ordered CdS₀.₅Se₀.₅, free-standing 2D crystal; r2SCAN (remark: doubtful); valence band maximum below the vacuum level: 5.20 eV
TiPtSi (Pnma), on the lattice of TiCoSi; PBEsol; ⟨d_NN⟩: 2.316 angstrom; ⟨d⟩ from the Pt site to its 4 NNs: 2.320 angstrom
α-cristobalite silicon dioxide, under biaxial strain of +2.4% in the (001) plane, other dimensions fixed; PBE; strain energy per atom: 2.505 meV atom⁻¹; average of the two in-plane principal stresses (tension taken as positive): 1.302 GPa
platinum ditelluride, free-standing 2D crystal, in-plane strain: +2%, biaxial; PET-OMAD-S (machine-learned potential) (remark: without LO-TO splitting); top zone-centre optical mode: 180 1/cm
Mg₃SSe₂ (#187); PBE; electron effective mass m*: 0.43 mₑ
GeSi₂N₄ (#6), (001) in-plane biaxial strain of -1.5%; PBEsol; cell parameter a: 7.642 angstrom; cell length b: 2.922 angstrom; c lattice constant: 7.812 angstrom; crystal density: 4.031 g/cm3; ⟨d_NN⟩: 1.746 angstrom; shortest Ge–X distance (X in the first shell): 1.782 angstrom
ordered WS₁.₇₅Te₀.₂₅ (#156), uniaxial [112̄0] strain of +1.5%; PET-OMAD-S+D3(BJ) (machine-learned potential); strain energy per atom: 2.556 meV atom⁻¹; σ (uniaxial, tension positive): 3.204 GPa
L10 NiFe (#123), (001) in-plane biaxial strain of -1%; PBEsol; electronic density of states near the Fermi level (within about 0.2 eV): 0.641 states/eV per atom; mean Fermi velocity ⟨v_F⟩: 4.557 10⁵ m/s; spin polarisation in the vicinity of the Fermi level: -26.59 %; largest local magnetic moment (spin contribution): 2.495 μ_B; strain energy per atom: 2.251 meV atom⁻¹; average of the two in-plane principal stresses (tension taken as positive): -3.049 GPa; vs lab value: unstrained NiFe (alloy, Fm-3m): ordered moment 2.6 μB (for Fe, neutron diffuse scattering)
TaIrO₄ (#65); PBEsol; formation energy: -1.85 eV/atom
ordered Sn₀.₅Si₀.₅O₂ (#9), uniaxial [010] strain of -1.2%; PBEsol; V/N: 16.4 Å^3/atom
V2O5, sheet, -0.75% biaxial strain in its plane; revPBE; strain energy per atom: 0.722 meV atom⁻¹; mean in-plane stress (σ_xx + σ_yy)/2 (negative in compression): -0.984 N/m
ordered CuIn₀.₅Ga₀.₅O₂ (#164); MACE-MPA-0 (machine-learned potential); G_VRH: 43.82 GPa; Hill-averaged Young's modulus: 118.1 GPa; elastic stiffness c11: 176.9 GPa; elastic stiffness c12: 83.62 GPa; elastic stiffness c13: 87.24 GPa; elastic stiffness c33: 336.9 GPa
Hg2AsF (P-6m2); PBE; formation energy: -0.50 eV/atom
rock-salt yttrium monoarsenide; PBE; electronic density of states near the Fermi level (within about 0.2 eV): 0.112 states/eV per atom
Ca₃MgNi₁₄ (#160); PBE; magnetic moment per atom: 0.26 μB/atom
HgTe (P3221); PW91; directional harmonic mean hole mass ⟨1/m_h*⟩⁻¹: 0.633 mₑ; vs lab value: HgTe (zincblende, F-43m): hole mass 0.4 m_e (300 K)
iron(III) oxyfluoride (#84); PBE+U; cell parameter a: 6.652 angstrom; c lattice constant: 3.067 angstrom
MnGa2Al (Fm-3m); PBE (remark: not the ground state); electronic density of states near the Fermi level (within about 0.2 eV): 0.575 states/eV per atom; mean Fermi velocity ⟨v_F⟩: 6.291 10⁵ m/s; spin polarisation in the vicinity of the Fermi level: -40.99 %; largest local magnetic moment (spin contribution): 3.577 μ_B
trigonal tellurium (#152), (0001) in-plane biaxial strain of +0.5%; PBEsol (remark: without LO-TO splitting); top zone-centre optical mode: 126 1/cm; vs lab value: unstrained Te (P3221): highest zone-centre phonon 142 cm⁻¹ (Raman)
K₂AgBi (#63), uniaxial [100] strain of -1.5%; HSE06@PBE; computed minimum direct band gap: 1.499 eV
dhcp aluminium; WC+SOC; electronic density of states near the Fermi level (within about 0.2 eV): 0.412 states/eV per atom
HfTi2TaSi4 (Pmmm), at 16 GPa; r2SCAN; V/N: 14.1 Å^3/atom
Fe₃CoPtNi (#99); LDA (VWN); computed bandgap energy: 0.00 eV
Li₃AgBr₄ (#166); SevenNet-l3i5+D3(BJ) (machine-learned potential); G_VRH: 13.82 GPa; Hill-averaged Young's modulus: 36.49 GPa; elastic stiffness c11: 53.58 GPa; elastic stiffness c12: 21.70 GPa; elastic stiffness c13: 23.77 GPa; elastic stiffness c33: 59.68 GPa